DFT results

| Compound | Space group | System | Theory | Remark | Result | experiment |
|---|---|---|---|---|---|---|
| SrSnSeTe | Pmm2 | neutral Sn-on-Sr antisite (Sn(Sr)), 32-atom simulation cell | DFT-HSE06 | - | calculated width of the largest electronic gap close to EF 0.852 eV; calculated E_gap (HOMO-LUMO) 0.852 eV | - |
| Ba5Ta4O15 | P-3m1 | H substituting for O (H(O)) (site 3 of 3), 1-in-15 replacement | DD-r²SCANH | - | calculated width of the largest electronic gap close to EF 3.954 eV; calculated E_gap (HOMO-LUMO) 0.000 eV; total spin magnetic moment of the cell 1 μ_B; largest atomic spin magnetic moment 0.459 μ_B | undoped Ba5Ta4O15 (P-3m1): band gap 3.98 eV (powder, UV-vis diffuse reflectance) |
| Cs2Pb2STe2 | C2/m | neutral Cs vacancy, 28-atom cell | DFT (LDA) | - | calculated width of the largest electronic gap close to EF 1.003 eV; calculated E_gap (HOMO-LUMO) 0.000 eV | - |
| scheelite-type SrWO4 | - | - | DD-r²SCANH | - | calculated width of the largest electronic gap close to EF 7.596 eV; calculated E_gap (HOMO-LUMO) 7.596 eV | - |
| ordered Cd0.5Zn0.5Se0.5Te0.5 | Cc | - | PBEsol0 | - | calculated width of the largest electronic gap close to EF 2.419 eV; calculated E_gap (HOMO-LUMO) 2.419 eV | - |
| 2H-WSe2 | P63/mmc | - | r²SCAN-L | - | calculated width of the largest electronic gap close to EF 1.072 eV; calculated E_gap (HOMO-LUMO) 1.072 eV | band gap 1.2 eV (n-type) |
| Mg3Cd3S4Te2 | Pm | - | HISS | - | calculated width of the largest electronic gap close to EF 2.167 eV; calculated E_gap (HOMO-LUMO) 2.167 eV | - |
| CdCr2S4 | I41/amd | Sb substituting for Cd, 1 in 4 | r²SCANh | - | calculated width of the largest electronic gap close to EF 0.512 eV; calculated E_gap (HOMO-LUMO) 0.000 eV; total spin magnetic moment of the cell 25 μ_B; largest atomic spin magnetic moment 3.251 μ_B | undoped CdCr2S4 (spinel, Fd-3m): optical gap 1.6 eV (300 K, approximate) |
| Sn2Se3Te | Pm | neutral Se-on-Te antisite, 24-atom cell | N12-SX | - | calculated width of the largest electronic gap close to EF 0.703 eV; calculated E_gap (HOMO-LUMO) 0.703 eV | - |
| delafossite CuInO2 | R-3m | Al substituting for In (Al(In)), 1-in-7 replacement | DFT (LDA) | - | calculated width of the largest electronic gap close to EF 0.391 eV; calculated E_gap (HOMO-LUMO) 0.391 eV | - |
| KIO3 | R3 | N substituting for O (N(O)) (site 2 of 4), 1-in-24 replacement | HISS | doubtful | calculated width of the largest electronic gap close to EF 3.208 eV | undoped KIO3 (P1): optical gap 4.02 eV (single crystal, 298 K, optical absorption edge) |
| CsSnGaF6 | P1 | neutral interstitial F (F(i)), 27-atom simulation cell | DFT-HSE06 | - | calculated width of the largest electronic gap close to EF 2.667 eV; calculated E_gap (HOMO-LUMO) 1.692 eV; total spin magnetic moment of the cell 1 μ_B | - |
| rhombohedral perovskite LaAlO3 | - | Ta substituting for Al (Ta(Al)), 1-in-8 replacement | WC | - | calculated width of the largest electronic gap close to EF 3.395 eV; calculated E_gap (HOMO-LUMO) 0.000 eV | undoped LaAlO3 (perovskite, R-3c): band gap 5.6 eV |
| BiSb3S6 | P21/m | - | r²SCAN+SOC | - | calculated width of the largest electronic gap close to EF 0.981 eV; calculated E_gap (HOMO-LUMO) 0.981 eV | - |
| Cd2HgS3 | Cm | - | TASK | - | calculated width of the largest electronic gap close to EF 1.847 eV; calculated E_gap (HOMO-LUMO) 1.847 eV | - |
| La2OS2 | Ibam | N substituting for O, 1 in 6 | r²SCAN+rVV10 | - | calculated width of the largest electronic gap close to EF 0.589 eV; calculated E_gap (HOMO-LUMO) 0.301 eV | - |